First-principles data

Nb16CuPt (space group Cmmm), +2.4% biaxial strain in the (010) plane
functional: PBEsol
volume: 17.4 Å³/atom

CdPb2Br6 (space group R-3m)
functional: rVV10
volume: 33.3 Å³/atom

Tl2PbBr4 (space group C2/m), -2.4% uniaxial strain along [100]
functional: HSE06
volume: 37.8 Å³/atom

Fe2Ir5 (space group Immm)
functional: PBEsol
remark: not the ground state
volume: 13.2 Å³/atom

MnFe4Al3 (space group P4/mmm), +1% uniaxial strain along [001]
functional: HSE06
volume: 14.4 Å³/atom

MgFe2B2 (space group I4/mmm)
functional: LDA
remark: not the ground state
volume: 9.5 Å³/atom

Ta2W3 (space group R-3m)
functional: r2SCAN-L
volume: 16.8 Å³/atom

Ti3IrN (space group Pm-3m)
functional: r2SCAN
volume: 13.5 Å³/atom

BaAuSn3 (space group I4mm), -2% biaxial strain in the (001) plane
functional: PBEsol
volume: 27.2 Å³/atom
measured: unstrained BaAuSn3 (I4mm): volume 27.75 Å³/atom (293 K, diffraction)

bcc Fe (space group Im-3m)
functional: r2SCAN
volume: 11.7 Å³/atom
measured: volume 11.73 Å³/atom (diffraction)

Ga5N3As2 (space group Cm)
functional: PBEsol
volume: 15.1 Å³/atom

TaMo2BC (space group Pmc21)
functional: MACE-MPA-0 (machine-learned potential)
volume: 11.6 Å³/atom

Pd2NiSiGe2 (space group P-4m2)
functional: MACE-MPA-0 (machine-learned potential)
volume: 15.0 Å³/atom

La4SnPbO10 (space group P2/m), +3% uniaxial strain along [010]
functional: HSE06
volume: 13.9 Å³/atom

B1 LaN, at 6 GPa
functional: revPBE0
remark: doubtful: the result may have an error that comes from the set-up or the analysis
volume: 18.0 Å³/atom
measured: LaN (Fm-3m) at ambient pressure: volume 18.50 Å³/atom (diffraction)

HfZrB4 (space group P6/mmm)
functional: PET-OMat-S (machine-learned potential)
volume: 10.1 Å³/atom

Hg2Zn3Se4Te (space group R3m), at 6 GPa
functional: SevenNet-l3i5 (machine-learned potential)
volume: 25.0 Å³/atom

BaYAgSe3 (space group Cmcm)
functional: PBEsol
volume: 26.0 Å³/atom
measured: volume 26.36 Å³/atom (diffraction)

PtPd6Au (space group P4/mmm)
functional: PET-OMat-S (machine-learned potential)
volume: 15.6 Å³/atom

Ca3Ag2Al (space group P4/mmm)
functional: PET-OMat-S (machine-learned potential)
volume: 25.8 Å³/atom

WFeIr2 (space group P4/mmm)
functional: HSE06
volume: 13.4 Å³/atom

Lu3PdNi2 (space group P4/mmm), +1% biaxial strain in the (100) plane
functional: r2SCAN
volume: 18.5 Å³/atom

Mo4Pd5Pt3 (space group C2)
functional: SOGGA
volume: 14.5 Å³/atom

YNi3Si2 (space group P6/mmm)
functional: r2SCAN
volume: 13.7 Å³/atom

Ag4Au5Zn (space group P2/m), -0.5% uniaxial strain along [100]
functional: HSE06
volume: 17.3 Å³/atom

delafossite AgScO2 (space group R-3m)
functional: B3LYP
volume: 14.2 Å³/atom

W3Si2 (space group P4/mbm), +1% biaxial strain in the (001) plane
functional: HSE06
volume: 14.3 Å³/atom

NbVMo4 (space group P21/m), +2.4% biaxial strain in the (001) plane
functional: PBEsol
volume: 15.6 Å³/atom

Al2Ga2PAs3 (space group F-43m)
functional: BEEF-vdW
volume: 23.1 Å³/atom

Ru3Ga (space group Fm-3m)
functional: BEEF-vdW
volume: 14.3 Å³/atom

Ba2SrP2O8 (space group R-3m)
functional: PBEsol
volume: 13.9 Å³/atom

Cd5HgO6 (space group C2/m)
functional: PBEsol
volume: 13.3 Å³/atom